DFT results

monoclinic Ba2GeSe4 (P21/m), +1% biaxial strain in the (100) plane by PET-OMAD-S (machine-learned potential) -> cell volume per atom 30 Å³/atom; vs experiment: unstrained Ba2GeSe4 (P21/m): volume = 30.72 Å³/atom (diffraction)
Ba2SrZn3In9 (Fmm2) by r²SCAN -> formation energy from the elements -0.5 eV/atom